[r²SCAN+rVV10 shifted to the HSE06 gap] triclinic C13H10F3NO2 in P-1, no. 2: refractive index n (λ → ∞) = 1.92, high-frequency dielectric constant = 3.68, refractive index at 589 nm = 2.21, birefringence Δn at long wavelengths = 0.798, Δn at 589 nm = 1.412, photon energy at which the direct absorption coefficient reaches 1 μm⁻¹ = 2.52 eV
[r²SCAN+rVV10 shifted to the HSE06 gap] Ag2SiTe3 in Cmc21: refractive index n (λ → ∞) = 3.10, high-frequency dielectric constant = 9.62, refractive index at 589 nm = 3.33, birefringence Δn at long wavelengths = 0.197, Δn at 589 nm = 0.665, photon energy at which the direct absorption coefficient reaches 1 μm⁻¹ = 1.40 eV
[r²SCAN+U shifted to the HSE06 gap] triclinic NiFe2V3(PO4)6 in P1, no. 1: refractive index n (λ → ∞) = 1.98, high-frequency dielectric constant = 3.91, refractive index at 589 nm = 2.11, birefringence Δn at long wavelengths = 0.031, Δn at 589 nm = 0.063, photon energy at which the direct absorption coefficient reaches 1 μm⁻¹ = 1.36 eV
[r²SCAN shifted to the HSE06 gap] monoclinic K4V2O5Se2 in C2/m, no. 12: refractive index n (λ → ∞) = 1.98, high-frequency dielectric constant = 3.93, refractive index at 589 nm = 2.17, birefringence Δn at long wavelengths = 0.352, Δn at 589 nm = 0.612, photon energy at which the direct absorption coefficient reaches 1 μm⁻¹ = 2.44 eV
[r²SCAN shifted to the HSE06 gap] β-BiB3O6 in P21/c: refractive index n (λ → ∞) = 1.88, high-frequency dielectric constant = 3.52, refractive index at 589 nm = 1.91, birefringence Δn at long wavelengths = 0.043, Δn at 589 nm = 0.046, Abbe number Vd = 40; vs experiment: BiB3O6 (C2): refractive index = 1.784 (single crystal, at 1064 nm, middle principal value, 298 K); BiB3O6 (monoclinic, C2): electronic permittivity = 2.9 (single crystal, along b, 300 K, polarized IR reflectivity)
[r²SCAN+rVV10 shifted to the HSE06 gap] C10H10N8Ni in P-1: refractive index n (λ → ∞) = 1.82, high-frequency dielectric constant = 3.33, refractive index at 589 nm = 1.88, birefringence Δn at long wavelengths = 0.354, Δn at 589 nm = 0.383, Abbe number Vd = 21
[r²SCAN shifted to the HSE06 gap] cubic LiTiCoSn in F-43m, no. 216: refractive index n (λ → ∞) = 4.40, high-frequency dielectric constant = 19.4, refractive index at 589 nm = 8.65, photon energy at which the direct absorption coefficient reaches 1 μm⁻¹ = 2.00 eV, calculated excess of the optical onset over the energy gap = 0.49 eV, photon energy at which the direct absorption coefficient reaches 10 μm⁻¹ = 2.00 eV
[r²SCAN shifted to the HSE06 gap] orthorhombic Gd3AcV4O16 in C222, no. 21: refractive index n (λ → ∞) = 2.03, high-frequency dielectric constant = 4.11, refractive index at 589 nm = 2.08, birefringence Δn at long wavelengths = 0.158, Δn at 589 nm = 0.172, Abbe number Vd = 28
[r²SCAN shifted to the HSE06 gap + SOC] wurtzite beryllium telluride: refractive index n (λ → ∞) = 2.60, high-frequency dielectric constant = 6.77, refractive index at 589 nm = 2.75, birefringence Δn at long wavelengths = 0.030, Δn at 589 nm = 0.041, Abbe number Vd = 15; vs experiment: BeTe (F-43m): refractive index = 2.65 (at 589 nm); BeTe (zinc blende, F-43m): electronic permittivity = 7 (298 K, infrared reflection)
[r²SCAN shifted to the HSE06 gap] lacunar spinel GeV4S8: refractive index n (λ → ∞) = 3.39, high-frequency dielectric constant = 11.5, refractive index at 589 nm = 3.29, photon energy at which the direct absorption coefficient reaches 1 μm⁻¹ = 1.21 eV, calculated excess of the optical onset over the energy gap = 0.18 eV, photon energy at which the direct absorption coefficient reaches 10 μm⁻¹ = 1.38 eV; vs experiment: electronic permittivity = 12.6 (cubic lacunar spinel, single crystal, 100 K, infrared reflectivity)
[r²SCAN+rVV10 shifted to the HSE06 gap] RbCu2SnCl8 in P-1: refractive index n (λ → ∞) = 2.04, high-frequency dielectric constant = 4.18, refractive index at 589 nm = 1.75, birefringence Δn at long wavelengths = 0.463, Δn at 589 nm = 0.217, photon energy at which the direct absorption coefficient reaches 1 μm⁻¹ = 1.07 eV
[r²SCAN+U+rVV10 shifted to the HSE06 gap] ScVO2Br2 in Pmm2: refractive index n (λ → ∞) = 1.99, high-frequency dielectric constant = 3.96, refractive index at 589 nm = 2.04, birefringence Δn at long wavelengths = 0.166, Δn at 589 nm = 0.198, Abbe number Vd = 19
[r²SCAN shifted to the HSE06 gap] alpha-rubidium azide: refractive index n (λ → ∞) = 1.71, high-frequency dielectric constant = 2.94, refractive index at 589 nm = 1.75, birefringence Δn at long wavelengths = 0.370, Δn at 589 nm = 0.408, Abbe number Vd = 28
[r²SCAN shifted to the HSE06 gap] orthorhombic Pb2BiSbO8 in Cmmm, no. 65: refractive index n (λ → ∞) = 2.69, high-frequency dielectric constant = 7.23, refractive index at 589 nm = 2.11, birefringence Δn at long wavelengths = 0.631, Δn at 589 nm = 1.958, photon energy at which the direct absorption coefficient reaches 1 μm⁻¹ = 1.44 eV
[r²SCAN shifted to the HSE06 gap] cubic ThRu4P12 in Im-3, no. 204: refractive index n (λ → ∞) = 4.08, high-frequency dielectric constant = 16.7, refractive index at 589 nm = 5.34, photon energy at which the direct absorption coefficient reaches 1 μm⁻¹ = 1.73 eV, calculated excess of the optical onset over the energy gap = 1.35 eV, photon energy at which the direct absorption coefficient reaches 10 μm⁻¹ = 2.07 eV
[r²SCAN shifted to the HSE06 gap] orthorhombic lutetium tungstate: refractive index n (λ → ∞) = 1.72, high-frequency dielectric constant = 2.97, refractive index at 589 nm = 1.75, birefringence Δn at long wavelengths = 0.006, Δn at 589 nm = 0.007, Abbe number Vd = 37
[r²SCAN+U shifted to the HSE06 gap] monoclinic Sr2VF6 in P21/c, no. 14: refractive index n (λ → ∞) = 1.50, high-frequency dielectric constant = 2.25, refractive index at 589 nm = 1.51, birefringence Δn at long wavelengths = 0.017, Δn at 589 nm = 0.018, Abbe number Vd = 78
[r²SCAN+rVV10 shifted to the HSE06 gap] monoclinic Rb2Li2CaBr6 in C2/m, no. 12: refractive index n (λ → ∞) = 1.66, high-frequency dielectric constant = 2.74, refractive index at 589 nm = 1.68, birefringence Δn at long wavelengths = 0.012, Δn at 589 nm = 0.012, Abbe number Vd = 36
[r²SCAN+U shifted to the HSE06 gap] V2Si2O7 in P-1: refractive index n (λ → ∞) = 1.85, high-frequency dielectric constant = 3.41, refractive index at 589 nm = 1.88, birefringence Δn at long wavelengths = 0.149, Δn at 589 nm = 0.170, Abbe number Vd = 30
[r²SCAN+rVV10 shifted to the HSE06 gap] triclinic MoO3Cl in P1, no. 1: refractive index n (λ → ∞) = 2.10, high-frequency dielectric constant = 4.40, refractive index at 589 nm = 2.21, birefringence Δn at long wavelengths = 0.279, Δn at 589 nm = 0.377, photon energy at which the direct absorption coefficient reaches 1 μm⁻¹ = 2.87 eV
[r²SCAN+rVV10 shifted to the HSE06 gap] beta-NaFeO2-type lithium indium selenide: refractive index n (λ → ∞) = 2.33, high-frequency dielectric constant = 5.41, refractive index at 589 nm = 2.49, birefringence Δn at long wavelengths = 0.016, Δn at 589 nm = 0.020, photon energy at which the direct absorption coefficient reaches 1 μm⁻¹ = 2.70 eV; vs experiment: refractive index = 2.4758 (single crystal, at 600 nm, greatest principal value, as-grown crystal, n_Z)
[r²SCAN+U shifted to the HSE06 gap] Li2MnBr4 in Cmmm: refractive index n (λ → ∞) = 1.85, high-frequency dielectric constant = 3.43, refractive index at 589 nm = 1.89, birefringence Δn at long wavelengths = 0.018, Δn at 589 nm = 0.021, Abbe number Vd = 34
[r²SCAN+rVV10 shifted to the HSE06 gap] triclinic C9H8O4 in P-1, no. 2: refractive index n (λ → ∞) = 1.68, high-frequency dielectric constant = 2.81, refractive index at 589 nm = 1.71, birefringence Δn at long wavelengths = 0.137, Δn at 589 nm = 0.162, Abbe number Vd = 30
[r²SCAN+U+rVV10 shifted to the HSE06 gap] triclinic Ni(UO2)2(AsO4)2·12H2O in P-1, no. 2: refractive index n (λ → ∞) = 1.60, high-frequency dielectric constant = 2.56, refractive index at 589 nm = 1.62, birefringence Δn at long wavelengths = 0.083, Δn at 589 nm = 0.082, Abbe number Vd = 50